| Formula | Space group | Case | observed | Theory | Remark | Result |
|---|---|---|---|---|---|---|
| Co2ZrAl | Fm-3m | - | - | r²SCAN+DMFT at 600 K with a fixed double counting, paramagnetic, from the conductivity under 0.5 eV | - | DMFT plasma frequency from the optical conductivity below 0.5 eV 3.44 eV |
| NbCrSi | P-62m | - | - | r²SCAN | - | net spin moment 0.7 Bohr magnetons per atom |
| tetragonal BaCu2O2 | I4_1/amd | temperature: 300 | - | GGA-PBEsol | - | c-axis lattice thermal conductivity at 300 K (BTE, PBEsol) 1.79 W/(m K) |
| tetragonal Al8Mn4Y | I4/mmm | - | - | r²SCAN+DMFT at 600 K with a fixed double counting | - | resistivity change with the assumed scattering rate scaled by 0.1 33 %; DMFT power factor in the paramagnetic state at 600 K 0.0 μW/(cm K²); paramagnetic DMFT electronic thermal conductivity at 600 K 13.4 W/(m K) |
| orthorhombic AlFeSc | Amm2 | - | - | r²SCAN | - | volumetric mass density 4.37 g/cm³; energy relative to competing phases 2 meV atom⁻¹; crystal binding energy relative to isolated atoms 4.46 eV atom⁻¹; total density of states (TDOS) at EF 0.40 per eV per atom |
| trigonal MnO6SeSr | P312 | - | - | r²SCAN+U | - | largest site-resolved magnetic moment 2.58 μ_B; magnetization 0.00 T; energy of the lowest non-ferromagnetic order relative to the ferromagnetic state -1 meV per magnetic atom |
| monoclinic MgNaO6ScW | P2_1 | - | - | r²SCAN | - | volumetric mass density 5.73 g/cm³; energy relative to competing phases 21 meV atom⁻¹; crystal binding energy relative to isolated atoms 6.04 eV atom⁻¹ |
| cubic Ca3InN | Pm-3m | - | - | r²SCAN | - | cell volume per atom 24 Å3/atom |
| tetragonal Mo2O6W | P4_2/mnm | - | - | HSE | - | theoretical smallest valence-to-conduction band separation at the same k-point 1.28 eV; volumetric mass density 7.56 g/cm³ |
| VO2(B) | C2/m | - | VO2 (C2/m): bulk modulus = 129.1 GPa (nanostructure, X-ray diffraction in a diamond anvil cell) | r²SCAN | - | bulk elastic modulus 171 GPa |
| cubic In5Lu3O12 | Ia-3d | - | - | HSE | - | theoretical smallest valence-to-conduction band separation at the same k-point 3.23 eV |
| orthorhombic AlGe3Ti2 | Pmmn | spin-orbit: if heavy | - | r²SCAN | - | 300 K resistivity of 8-nm-wide square nanowires from r2SCAN, corrected for spin-orbit interaction where applicable 29.6 uOhm cm |
| triclinic Na4O4Ti | P-1 | - | - | Meep, on r²SCAN with the gap of HSE06 | - | metalens zone efficiency at 532 nm 13 % |
| AgNiF5 | C2/c | (001) surface | - | r²SCAN+U | - | E_surf 0.4 J/m² |
| orthorhombic Ag4BaSe3 | Cmcm | - | - | strained cells' stresses (r²SCAN+rVV10) | - | AMSET input longitudinal modulus 71 GPa |
| Pd(HF2)F4 | C2/c | - | - | r²SCAN | - | modulus of rigidity 10 GPa; elastic modulus 24 GPa |
| WSeCl3 | C2/m | - | - | HSE | - | theoretical smallest valence-to-conduction band separation at the same k-point 2.46 eV; volumetric mass density 4.13 g/cm³; energy relative to competing phases -5 meV atom⁻¹ |
| PaCu2In | Fm-3m | - | - | anisotropic Eliashberg theory in r²SCAN | - | anisotropic Migdal–Eliashberg critical temperature Tc calculated with r²SCAN 0.0 K |
| LuHgIn | P-62m | (10-12) surface | - | r²SCAN | - | E_surf 1.0 J/m² |
| Ni3Pd4 | R-3m | - | - | r²SCAN | - | charge-current spin polarization Pj (majority spin positive) 0.00 %; ħω_p (minimum over directions) 2.21 eV; ωp (maximum over directions) 6.37 eV; resistivity–mean free path product 11.2 10⁻¹⁶ Ω m²; best-axis ρλ product 8.0 10⁻¹⁶ Ω m²; ρ0λ along the worst transport axis 57.1 10⁻¹⁶ Ω m² |
| beta-N4Si3 | P6_3/m | - | - | r²SCAN | with a line 86% as strong at 1048 cm⁻¹ | dominant Raman peak position (700–1400 cm⁻¹ window) 864 cm^-1 |
| A-type O3Pr2 | - | - | formation enthalpy = -432.5 kcal/mol (hexagonal, 298 K) | r²SCAN+rVV10 | - | heat of formation -3.6 eV atom⁻¹ |
| triclinic As2BaS4 | P1 | - | - | HSE | - | theoretical band gap Eg 1.5 eV |
| tetragonal GeLi2O4Sr | I-42m | - | - | r²SCAN | - | κ_lat along the a axis at 300 K from the phonon Boltzmann equation in r2SCAN 5.77 W/(m K); phonon thermal conductivity along b at 300 K from r²SCAN Boltzmann transport calculations 5.77 W/(m K); c-axis lattice thermal conductivity at 300 K from the Boltzmann transport equation with r2SCAN 4.93 W/(m K); MFP below which phonons contribute 50% of κ_lat at 300 K (r²SCAN, BTE) 19.5 nm; directionally averaged lattice thermal conductivity κl at 300 K for a monoisotopic composition (Peierls–Boltzmann equation, r2SCAN) 5.56 W/(m K); 4ph scattering rate Γ_4ph normalised by the total rate for heat-carrying modes at 300 K (BTE with r2SCAN force constants) 6.0 % |
| rhombohedral InNaS2(10-14) | R-3m | - | - | r²SCAN+rVV10 | - | E_surf 0.5 J/m² |
| BiCuO2 | P21/m | - | - | HSE06 with spin-orbit coupling | - | signed inversion gap at the HSE06 level (positive if normal, negative if inverted) 2.06 eV; Eg (HSE06+SOC) 1.71 eV; topological energy gap from the HSE06 hybrid functional 0.00 eV |
| monoclinic Bi8Pt3Rh | P2/m | - | - | phonons alone in r²SCAN, at 300 K | - | electronic mean free path ℓ at T = 300 K calculated with r²SCAN 13.4 nm |
| YRuO3 | Pnma | - | - | r²SCAN | - | cell volume per atom 11 Å3/atom |
| tetragonal BeLiRbTe2 | I-4m2 | - | - | r²SCAN+rVV10 | - | theoretical band gap Eg 2.5 eV |
| langasite-type Ba3Ga3O14Si2Ta | - | - | - | r²SCAN | - | volumetric mass density 5.47 g/cm³; energy relative to competing phases -23 meV atom⁻¹; crystal binding energy relative to isolated atoms 6.00 eV atom⁻¹ |
| orthorhombic Al2GeMgN4 | Pmn2_1 | - | - | r²SCAN | - | heat of formation -1.2 eV atom⁻¹ |
| tetragonal BeP2Si | I-42d | - | - | derived from AMSET without the carriers' screening of phonons (r²SCAN's bands fitted to HSE06's, with spin-orbit coupling), and from the phonons' Boltzmann equation (r²SCAN) | - | peak p-type ZT at 600 K with the lattice thermal conductivity scaled from 300 K 0.059 |